Computed values

With DFT-PBEsol, we obtain for Hf3ZrO8 (space group Pmmm) a theoretical electronic band gap of 3.43 eV.
Calculations on TiWO5 (space group I4mm) with DFT (LDA) yield a theoretical electronic band gap of 0.62 eV.
With GLLB-SC, we obtain for Sr2ZrTiO6 (space group P4/mcc) a theoretical electronic band gap of 4.97 eV.
Calculations on Sn4S7Se (space group R3m) (biaxially strained by -2.4% in the (10-10) plane) with DFT (LDA) yield a theoretical electronic band gap of 0.51 eV.
With DFT-PBE, we obtain for PbHg4S5 (space group Imm2) (biaxially strained by +1% in the (100) plane) a theoretical electronic band gap of 0.69 eV.
Calculations on Se (space group P3_121) (biaxially strained by +1.5% in the (0001) plane) with PBE+D3(BJ) yield a theoretical electronic band gap of 0.58 eV. Measurements on unstrained Se (P3121) find a band gap of 1.89 eV (300 K).
With DFT-PBEsol, we obtain for YNbMo2 (space group P2/m) a theoretical electronic band gap of 0.00 eV.
Calculations on GaAl5N6 (space group R3) with DFT-HSE06 yield a theoretical electronic band gap of 5.12 eV.
Calculations on cubic CsPbBr3 with DFT-PBE yield a theoretical electronic band gap of 1.73 eV.
With r²SCAN+rVV10, we obtain for RuRhCo2 (space group Cmmm) (biaxially strained by -0.8% in the (001) plane) a theoretical electronic band gap of 0.00 eV.
With DFT-PBEsol, we obtain for SnSi5 (space group Imm2) a theoretical electronic band gap of 0.21 eV.
With PBE+D3(BJ), we obtain for WMoS4 (space group P-6m2) (+3% biaxial strain in the (0001) plane, other dimensions held) a theoretical electronic band gap of 0.44 eV. When unstrained WMoS4 (alloy, P63/mmc) is measured, the band gap is 1.4 eV (photoluminescence at ambient conditions).
Calculations on NiAs-type PtSb (space group P63/mmc) with revTPSS yield a theoretical electronic band gap of 0.00 eV. When it is measured, the band gap is 0 eV (B8_1, a metal, no gap).
With r²SCAN+rVV10, we obtain for Sn3CGe2 (space group I-4m2) (biaxially strained by +1.5% in the (001) plane) a theoretical electronic band gap of 0.00 eV.
Calculations on In2GaAs3 (space group I-4m2) with DFT-r2SCAN yield a theoretical electronic band gap of 0.19 eV.
Calculations on ThZn2 (space group P6/mmm) (+3.6% [1-100]/[11-20] shear strain) with WC yield a theoretical electronic band gap of 0.00 eV.